Simulation summary

## Pb3HgSe4 (P4/mmm)
HSE06 results
density of states within about 0.2 eV of the Fermi energy: 0.050 states/eV per atom

## L12 PtNi3 (Pm-3m), +0.5% biaxial strain in the (001) plane
LDA results
density of states within about 0.2 eV of the Fermi energy: 1.700 states/eV per atom
mean carrier speed at the Fermi energy: 2.496 10⁵ m/s
spin polarization near the Fermi level: -61.84 %
max. atomic spin moment m_s: 0.695 μB

## CuAg (P4/nmm)
r²SCAN results
density of states within about 0.2 eV of the Fermi energy: 0.270 states/eV per atom
Drude plasma energy ħω_p averaged over directions: 8.684 eV
ω_p (basal plane): 8.933 eV
c-axis Drude plasma frequency: 8.166 eV
ρ_0λ averaged over transport directions: 8.201 10⁻¹⁶ Ω m²
resistivity–mean free path product in the basal plane: 7.657 10⁻¹⁶ Ω m²

## δ′-NbN (P6_3/mmc), pressurized to 2.5 GPa
mBEEF results
density of states within about 0.2 eV of the Fermi energy: 0.185 states/eV per atom
mean carrier speed at the Fermi energy: 4.710 10⁵ m/s

## LaYGa2Al2 (P-3m1)
MS2 results
density of states within about 0.2 eV of the Fermi energy: 0.629 states/eV per atom

## MgFeGa (I4mm)
HSE06 results
remark: not the ground state
density of states within about 0.2 eV of the Fermi energy: 0.238 states/eV per atom
spin polarization near the Fermi level: -44.22 %
max. atomic spin moment m_s: 2.780 μB

## Hf2Ti2O (P4/mmm)
AM05 results
density of states within about 0.2 eV of the Fermi energy: 0.842 states/eV per atom

## Zr5TiSn2 (I4/mmm), +4.5% shear strain between [001] and [110]
TM results
density of states within about 0.2 eV of the Fermi energy: 1.239 states/eV per atom
energy relative to the unstrained structure: 10.79 meV/atom
shear stress τ: 3.669 GPa

## Sc3GaO (Pm-3m), using the Sc3AlO cell parameters
r²SCAN results
density of states within about 0.2 eV of the Fermi energy: 0.626 states/eV per atom

## MgTaRh2 (P4/mmm)
LDA (VWN) results
density of states within about 0.2 eV of the Fermi energy: 0.762 states/eV per atom
mean carrier speed at the Fermi energy: 3.911 10⁵ m/s

## Pd5Al (C2/m), on the lattice of Pd5Sn
r²SCAN results
density of states within about 0.2 eV of the Fermi energy: 0.789 states/eV per atom

## MgPd5 (Cmmm), under biaxial strain of +2.4% in the (001) plane, other dimensions fixed
r2SCAN+SOC results
density of states within about 0.2 eV of the Fermi energy: 1.032 states/eV per atom
energy relative to the unstrained structure: 16.92 meV/atom
average of the two in-plane principal stresses (tension taken as positive): 6.905 GPa

## Ni4Au (R-3m), pressurized to 8 GPa
PBEsol+SOC results
density of states within about 0.2 eV of the Fermi energy: 1.520 states/eV per atom
max. atomic spin moment m_s: 0.644 μB
magnitude of the largest atomic orbital magnetic moment: 0.056 μB

## CuF (I4/mmm)
r²SCAN results
density of states within about 0.2 eV of the Fermi energy: 0.464 states/eV per atom
mean carrier speed at the Fermi energy: 1.947 10⁵ m/s
spin polarization near the Fermi level: -55.74 %
max. atomic spin moment m_s: 0.068 μB

## GaAl2N2As (Cm)
LDA results
density of states within about 0.2 eV of the Fermi energy: 0.060 states/eV per atom

## SrMg2Pd (R3m)
r2SCAN+SOC results
density of states within about 0.2 eV of the Fermi energy: 0.570 states/eV per atom
mean carrier speed at the Fermi energy: 6.112 10⁵ m/s

## CaTiN2 (R-3m)
WC results
density of states within about 0.2 eV of the Fermi energy: 0.027 states/eV per atom

## MgLa2Y (P4/mmm)
optB88-vdW results
density of states within about 0.2 eV of the Fermi energy: 1.258 states/eV per atom
mean carrier speed at the Fermi energy: 2.786 10⁵ m/s

## La2Ag3Ga (Cm)
vdW-DF2 results
remark: doubtful
density of states within about 0.2 eV of the Fermi energy: 0.840 states/eV per atom

## ScHfRuCu (F-43m)
SOGGA results
density of states within about 0.2 eV of the Fermi energy: 0.599 states/eV per atom
mean carrier speed at the Fermi energy: 4.463 10⁵ m/s

## D03 Cu3Al
N12-SX results
density of states within about 0.2 eV of the Fermi energy: 0.218 states/eV per atom
mean carrier speed at the Fermi energy: 14.29 10⁵ m/s

## La2Fe2Al2C (C2/m), -0.8% biaxial strain in the (001) plane
PBEsol results
density of states within about 0.2 eV of the Fermi energy: 0.733 states/eV per atom
energy relative to the unstrained structure: 1.141 meV/atom
average of the two in-plane principal stresses (tension taken as positive): -1.260 GPa

## Ta3Mn (Cmmm)
r2SCAN+rVV10 results
density of states within about 0.2 eV of the Fermi energy: 0.762 states/eV per atom
mean carrier speed at the Fermi energy: 4.854 10⁵ m/s

## PtNi (R-3m), under biaxial strain of +1% in the (11-20) plane, other dimensions fixed
PBEsol results
density of states within about 0.2 eV of the Fermi energy: 1.503 states/eV per atom
mean carrier speed at the Fermi energy: 3.285 10⁵ m/s
spin polarization near the Fermi level: -65.62 %
max. atomic spin moment m_s: 0.780 μB
energy relative to the unstrained structure: 4.615 meV/atom
average of the two in-plane principal stresses (tension taken as positive): 5.446 GPa
observed: unstrained Ni0.5Pt0.5 (alloy, Fm-3m): ordered moment = 0.28 μB (for Ni, magnetic diffuse neutron scattering)

## TiTa4 (R-3m), -3.6% biaxial strain in the (0001) plane, other dimensions held
PBEsol results
density of states within about 0.2 eV of the Fermi energy: 1.482 states/eV per atom
energy relative to the unstrained structure: 65.31 meV/atom
average of the two in-plane principal stresses (tension taken as positive): -17.77 GPa

## HfAu3 (I4/mmm)
HISS results
density of states within about 0.2 eV of the Fermi energy: 0.364 states/eV per atom
mean carrier speed at the Fermi energy: 7.787 10⁵ m/s

## PdFeOTe (P4/nmm), -0.5% uniaxial strain along [110]
r²SCAN results
remark: doubtful: it relaxed to a cell whose proportions differ from the given one's by over 8%
density of states within about 0.2 eV of the Fermi energy: 0.433 states/eV per atom
spin polarization near the Fermi level: -29.92 %
max. atomic spin moment m_s: 3.719 μB
energy relative to the unstrained structure: 0.316 meV/atom
uniaxial stress σ (positive in tension): -1.110 GPa

## CaRhZn2 (R3m)
r²SCAN results
density of states within about 0.2 eV of the Fermi energy: 0.468 states/eV per atom
mean carrier speed at the Fermi energy: 4.757 10⁵ m/s
Drude plasma energy ħω_p averaged over directions: 4.651 eV
ω_p (basal plane): 5.300 eV
c-axis Drude plasma frequency: 2.952 eV
ρ_0λ averaged over transport directions: 14.94 10⁻¹⁶ Ω m²

## TiAl (Fd-3m)
r2SCAN+SOC results
density of states within about 0.2 eV of the Fermi energy: 0.890 states/eV per atom
max. atomic spin moment m_s: 1.082 μB
magnitude of the largest atomic orbital magnetic moment: 0.010 μB

## ZrAgPdAl (F-43m)
MS1 results
density of states within about 0.2 eV of the Fermi energy: 0.401 states/eV per atom
mean carrier speed at the Fermi energy: 5.065 10⁵ m/s

## Pb2Zn2BiSbF2 (P4mm)
MS0 results
density of states within about 0.2 eV of the Fermi energy: 0.188 states/eV per atom

## AlB2-type TaB2 (P6/mmm), uniaxial [11-20] strain of -3%
rMS-RPBEl results
density of states within about 0.2 eV of the Fermi energy: 0.337 states/eV per atom
mean carrier speed at the Fermi energy: 8.787 10⁵ m/s
energy relative to the unstrained structure: 14.64 meV/atom
uniaxial stress σ (positive in tension): -17.11 GPa